{"formula": "orthorhombic V₁₀Ge₃Si₃", "sg": "Fmm2", "xc": "DFT-r2SCAN", "average V Bader charge [e]": 0.75, "average Ge Bader charge [e]": -1.14, "average Si Bader charge [e]": -1.35}
{"formula": "Ti3GaC", "sg": "Cmmm", "xc": "DFT-r2SCAN", "stiffness coefficient c44 [GPa]": 78.7, "stiffness coefficient c55 [GPa]": 85.0, "stiffness coefficient c66 [GPa]": 50.1}
{"formula": "orthorhombic KMnPu₂Se₄", "sg": "Cmcm", "xc": "r2SCAN+rVV10", "minimum Mn–Se interatomic distance [Å]": 2.48, "minimum Pu–Se interatomic distance [Å]": 2.90, "minimum K–Se interatomic distance [Å]": 3.27}
{"formula": "La6SnGe", "sg": "P4/mmm", "xc": "DFT-r2SCAN", "cell volume per atom [Å^3/atom]": 30.6}
{"formula": "monoclinic Rb₂NaCu₂Cl₆", "sg": "C2/m", "xc": "DFT-HSE06", "computed Eg^dir [eV]": 0.40}
{"formula": "BiCuW2O8", "sg": "P-1", "xc": "DFT-r2SCAN", "formation energy from the elements [eV per atom]": -1.89}
{"formula": "Cs2ThAt6", "sg": "Fm-3m", "xc": "DFT-HSE06", "computed E_gap [eV]": 3.32}
{"formula": "tetragonal SrAu₂F₈", "sg": "I422", "xc": "r2SCAN shifted to the HSE06 gap", "lowest photon energy with direct absorption coefficient α_dir ≥ 1 μm⁻¹ [eV]": 4.93, "computed absorption onset relative to the band gap [eV]": 0.55, "lowest photon energy with direct absorption coefficient α_dir ≥ 10 μm⁻¹ [eV]": 6.69, "direct absorption coefficient at 589 nm [per μm]": 0.00, "ideal solar cell efficiency for a 0.5 μm thick absorber with direct absorption only [%]": 0.0}
{"formula": "tetragonal CrNi₄Cu", "sg": "P4/mmm", "xc": "DFT-r2SCAN", "distance between nearest nickel atoms [Å]": 2.45, "distance between nearest chromium atoms [Å]": 2.49, "distance between nearest copper atoms [Å]": 2.49}
{"formula": "cubic Nb₃Ga₂N", "sg": "P4₁32", "xc": "DFT-r2SCAN", "average Nb Bader charge [e]": 0.93, "average Ga Bader charge [e]": -0.53, "average N Bader charge [e]": -1.72}
{"formula": "tetragonal Ba₂Sr₂Sb₂S", "sg": "I4/mmm", "xc": "r2SCAN+rVV10", "cell volume per atom [Å^3/atom]": 38.7}
{"formula": "CeRu2Si2", "sg": "I4/mmm", "xc": "DFT-HSE06", "computed E_gap [eV]": 0.00, "measured": "band gap = 0 eV (a metal, no gap)"}